Al1 Rh1 Ru1 Si1 (F-43m, no. 216)
functional: DFT-PBEsol
average DOS within approximately ±0.4 eV of the Fermi level: 0.345 states/eV per atom

Cd1 Ni2 Pd2 Sc2 Zn1 (P-4m2, no. 115)
functional: DFT-PBEsol
average DOS within approximately ±0.4 eV of the Fermi level: 0.616 states/eV per atom

Mo4 V1 (0001) surface (R-3m, no. 166), 13.4 Å thick layer
functional: DFT-r2SCAN
mean nearest-neighbour distance: 2.596 Å
film thickness (nucleus to nucleus): 12.16 Å
minimum nearest-neighbour distance: 2.440 Å

Ca2MgHg3O6 (C2/m)
functional: DFT-HSE06
longitudinal sound velocity vl (polycrystalline): 4.013 km s⁻¹
transverse sound velocity vt of the polycrystalline aggregate: 1.838 km s⁻¹
ΘD (elastic): 244.7 K

ZrCoHg (P-62m)
functional: DFT-HSE06
remark: doubtful
max. atomic spin moment ms: 1.940 Bohr magnetons

NbMnCoGa (F-43m), (110) surface, 10.4 Å film
functional: DFT (LDA)
remark: doubtful: it includes the strain energy of another functional's geometry
surface energy σ: 2.67 J/m²

Co1 Mn1 Ru1 V1 (F-43m, no. 216)
functional: DFT-PBEsol
average DOS within approximately ±0.4 eV of the Fermi level: 0.860 states/eV per atom
spin polarization near the Fermi level: 38.14 %
max. atomic spin moment ms: 3.081 Bohr magnetons

K1 S2 Sc1 (11-20) surface (R-3m, no. 166), 5.7 Å thick layer
functional: DFT-HSE06
calculated energy band gap: 2.62 eV

Ni3B (I-4)
functional: DFT-r2SCAN
average volume per atom: 9.0 Å³/atom
expt.: Ni3B (Pnma): volume 9.48 Å³/atom (293 K, diffraction)

S5 Se3 Sn3 W1 (Cm, no. 8), neutral sulfur vacancy (VS) (site 3 of 3), pure-element reservoirs, 24-atom supercell
functional: DFT-PBEsol
defect formation energy: -0.22 eV

S2 Te1 Zn3 (P3m1, no. 156)
functional: DFT-r2SCAN
unit cell dimension a: 3.988 Å
c lattice constant: 9.772 Å

Al6 As1 Sb5 (100) surface (C2, no. 5), 19.3 Å thick layer
functional: DFT-r2SCAN
conduction band minimum below the vacuum level: 4.18 eV

BSe (R-3m)
functional: PET-OMAD-S+D3(BJ) (machine-learned potential)
average volume per atom: 15.1 Å³/atom

As2 Ge1 Sc6 Te3 (P-1, no. 2), neutral antisite arsenic on the tellurium sublattice (AsTe) (site 2 of 2), 36-atom supercell
functional: DFT-r2SCAN
average DOS within approximately ±0.4 eV of the Fermi level: 0.353 states/eV per atom

Cu3 Zr1 (C2/m, no. 12), neutral boron at an interstitial site (B_{i}), 36-atom supercell
functional: HISS
average DOS within approximately ±0.4 eV of the Fermi level: 0.555 states/eV per atom

Ga2 In3 N8 Sc3 (Cm, no. 8), neutral indium vacancy (VIn) (site 2 of 3), 48-atom supercell
functional: DFT-r2SCAN
mean radial displacement of the defect's first coordination shell (positive outward): 0.112 Å
max. displacement of host atoms: 0.321 Å